First-principles data

crystal, space group, system, experimental value, theory, calculated band gap [eV]
InAsO4 (indium arsenate), No. 63, on the lattice of InVO4, -, DFT-HSE06, 3.33
PbBr2 (lead bromide), No. 62, on the lattice of PbCl2, -, DFT-PBEsol, 2.83
CdZn2SeTe2, Imm2, -, -, DFT-HSE06, 1.89
Mg2SeTe, R-3m, -2.4% biaxial strain in the (0001) plane, -, DFT-HSE06, 0.94
ordered CuZn0.5Cd0.5VO4, No. 12, +3% biaxial strain in the (001) plane, -, DFT-HSE06, 2.56
MgZrO3 (magnesium zirconate), No. 155, -, -, DFT-HSE06, 5.08
SnSrSeO6, No. 149, -, -, r²SCAN+D3(BJ), 3.05
cubic zinc telluride, -, +4.5% shear strain between [110] and [001], unstrained ZnTe (F-43m): band gap = 2.26 eV, DFT-HSE06, 2.06
CdHgZn2Se4, P-42m, +1.5% shear strain between [110] and [001], -, DD-r²SCANH, 1.50
MoNi6In, P4/mmm, -, -, SCAN, 0.00
ordered Si0.5Ge0.5, No. 164, +1.5% biaxial strain in the (0001) plane, "Si0.5Ge0.5 (alloy, amorphous): optical gap = 1.43 eV (film, hydrogenated a-Si,Ge:H, about 50 at.% Ge, magnetron sputtered, Tauc plot)", TPSS, 0.00
TaLi3SSe3, No. 160, -, -, DFT-HSE06, 3.63
BiTeF, No. 186, -, -, HSEsol, 1.71
B7P2As3Sb2, No. 160, -, -, GW (G0W0 from r²SCAN), 0.97
Tl3PS3, No. 160, -, -, DFT-HSE06, 1.29
W4HfSc, No. 216, -, -, DFT-HSE06, 0.00
Al3Ir3TiHf2Mg3, No. 44, -0.75% biaxial strain in the (001) plane, -, DFT-HSE06, 1.53
Ga3P2As, No. 115, on the lattice of In3P2As, -, DFT-HSE06, 0.33
CoTa4Si, No. 97, -, -, SG4, 0.00
PtV5, No. 65, -, -, PBEsol+DMFT, 0.00
Tl3SbS3, Cm, -, Tl3SbS3 (R3m): band gap = 1.8 eV, DFT-PBEsol, 0.00
chalcopyrite copper indium diselenide, -, -, band gap = 1.04 eV (chalcopyrite), DFT (LDA), 0.00
Hf2Ir, I4/mmm, -, -, optPBE-vdW, 0.00
Al4Ir5RuMo2, No. 139, -, -, optB88-vdW, 0.00
YVO4 (yttrium orthovanadate), No. 125, -, "YVO4 (I41/amd): optical gap = 3.7 eV (powder, 295 K, inflection point of the photoluminescence excitation edge)", DFT-PBEsol, 2.21
Pb2Ge2STe3, R3m, +2.4% biaxial strain in the (0001) plane, -, DFT (LDA), 0.40
Pt3PdCo4, No. 139, -, -, PBEsol+SOC, 0.00
ordered In0.2Ga0.8Sb, No. 160, at 4.5 GPa, -, HSE12s, 0.86
KO3 (potassium ozonide), No. 4, -, -, HSE12, 0.00
BiSbIn2O6, No. 31, -, -, DFT-HSE06, 3.13
PbZn4Se2Te3, R3m, -, -, RS-DDH+SOC, 0.87
Zn3BeS4, No. 215, -, -, TASK, 4.55